We ran DFT-PBEsol on LuAgSeTe (space group R-3m) and found that its average volume per atom is 25.3 A^3/atom.
When monoclinic As1 B2 In2 P3 (space group Pm) is calculated with DFT (LDA), the average volume per atom is 17.7 A^3/atom.
When tetragonal Be1 Bi4 Cd1 Pb2 (space group I-4) is calculated with PET-OMat-S (machine-learned potential), the average volume per atom is 37.0 A^3/atom.
When cubic Ir3 W1 (space group Pm-3m) is calculated with rev-vdW-DF2, the average volume per atom is 14.6 A^3/atom. As measured, Ir3 W1 (P63/mmc) has a volume of 14.35 Å³/atom (diffraction).
When GeS2 (space group Ibam) is calculated with r²SCAN+rVV10, the average volume per atom is 25.7 A^3/atom. In experiments on GeS2 (I-42d), the volume is 22.88 Å³/atom (diffraction).
When anatase-type ZrO₂ (-1.2% (110) biaxial strain) is calculated with DFT-r2SCAN, the average volume per atom is 14.3 A^3/atom. When unstrained ZrO2 (P21/c) is measured, the volume is 11.74 Å³/atom (diffraction).
When tetragonal Al1 Ga2 N1 Sb2 (space group I-4m2) is calculated with DFT (LDA), the average volume per atom is 19.4 A^3/atom.
We ran PET-OMat-S+D3(BJ) (machine-learned potential) on tetragonal Al2 C1 S1 (space group I-42d) and found that its average volume per atom is 15.1 A^3/atom.
We ran DFT-r2SCAN on tetragonal Cs1 Na2 Nb1 O4 (space group I-42m) (-3% (001) biaxial strain) and found that its average volume per atom is 17.5 A^3/atom.
We ran BEEF-vdW on orthorhombic Ca1 Mg3 O4 (space group Cmmm) and found that its average volume per atom is 10.9 A^3/atom.
We ran DFT-PBEsol on monoclinic H1 Na1 Te1 (space group C2) and found that its average volume per atom is 30.6 A^3/atom.
When tellurobismuthite (Bi₂Te₃) (under uniaxial strain of +1.5% in the [11-20] direction) is calculated with r²SCAN+rVV10, the average volume per atom is 35.1 A^3/atom. Experiment gives unstrained Bi2Te3 (R-3m) a volume of 33.95 Å³/atom (diffraction).